Simulation summary

* HgZnTi5N4 [P3m1]: r2SCAN density 7.25 g/cm³, energy above competing phases 33 meV/atom, cohesive energy 5.51 eV/atom, states at Fermi level 0.54 per eV per atom
* BaInAlO4 [P6_3]: HSE06 computed least direct gap 4.42 eV, computed band gap with spin-orbit coupling 4.36 eV
* Cs2ZnSnSe4 [P2/c]: r2SCAN+rVV10 volume 34.6 Å³/atom
* Lu8Si4O19(O2) [P1]: r2SCAN formation energy -3.45 eV/atom
* PtGe2Te2I2Cl2 (0001) surface [P-3m1]: r2SCAN+rVV10 surface energy 0.12 J/m2
* BaLaY4O8 [Pmn2_1]: PBEsol density 6.14 g/cm³, energy above competing phases 46 meV/atom, states at Fermi level 0.11 per eV per atom
* VNiSi [P4/nmm]: r2SCAN volume 12.4 Å³/atom
* La-123 (Ba2LaCu3O7): r2SCAN bulk modulus 125 GPa
* AlVMoO7 [P-1]: a learned potential, on slabs that it relaxed and DFT didn't mean surface energy of the equilibrium shape, from slabs that a learned potential relaxed and DFT didn't 0.54 J/m², share of the equilibrium shape on its main form of face, from slabs that a learned potential relaxed and DFT didn't 39 %, flatness of the equilibrium shape, from slabs that a learned potential relaxed and DFT didn't 1.48, elongation of the equilibrium shape, from slabs that a learned potential relaxed and DFT didn't 1.24, sphericity of the equilibrium shape, from slabs that a learned potential relaxed and DFT didn't 0.84
* V2O5 [I4/m]: r2SCAN+D4 computed band gap 2.05 eV [expt.: V2O5 (Pmmn): band gap = 2.24 eV (single crystal)]
* SrLaMgTaO6 [P21], (110) surface: r2SCAN (remark: may be polar) surface energy 1.47 J/m2
* Sc15Ga5Sn4 [Cmcm], N_i center: r2SCAN binding energy of one added N atom 3.75 eV, volume that one added N atom takes up -5.3 Å³, change of the cell's net moment with one N atom added 0.22 μB
* MgBeGeO4 [Pnma]: r2SCANh computed band gap 6.05 eV
* Sr3AlN3 (001) surface [C2/m]: the study of adsorption in HSE06 (starting from r2SCAN+rVV10's structures) adsorption energy of O by HSE06 0.48 eV
* cubic BAs [F-43m]: r2SCAN volume 13.7 Å³/atom [expt.: volume = 13.63 Å³/atom (diffraction)]
* sphalerite-type CdTe: r2SCAN formation energy -0.57 eV/atom [expt.: formation enthalpy = -100.5 kJ/mol, or -0.5208 eV/atom (zincblende, 298.15 K)]
* PdTeO4 [Cmmm], (130) surface: r2SCAN (remark: perhaps lowered by a distortion) surface energy 0.52 J/m2
* TlGaTe2 [C2/c], carriers: holes: HSE06 hole mass in HSE06, in the lightest direction 0.20 mₑ, hole mass in HSE06, in the heaviest direction 0.48 mₑ, assured density-of-states mass of the holes in HSE06 0.32 mₑ, complexity factor of the holes in HSE06 1.0, assured complexity factor of the holes in HSE06 1.0, least vertical distance from the holes' band to the next, near its edge, in HSE06 0.33 eV
* KY2AuO4 [P-3m1]: r2SCAN, without spin-orbit coupling, over all directions electron effective mass 0.60 m_e
* MoPt [Pmma]: r2SCAN density 15.97 g/cm³, energy above competing phases -58 meV/atom, cohesive energy 5.98 eV/atom, states at Fermi level 0.69 per eV per atom [expt.: MoPt (phase not stated): density = 15.7 g/cm³ (approximate)]
* CoNi3 [I4/mmm]: r2SCAN magnetic moment 0.99 μB/atom [expt.: CoNi3 (alloy, Fm-3m): saturation moment per atom = 0.9625 μB (magnetic induction)]
* CoHf(BO3)2 [R-3]: r2SCAN+U volume 9.9 Å³/atom
* HfNi3 [I4/mmm]: r2SCAN with the RPA's correction mean energy of a set of vacancies with the RPA's correction 1.77 eV
* Nb3AlC2 [P63/mmc]: r2SCAN formation energy -0.64 eV/atom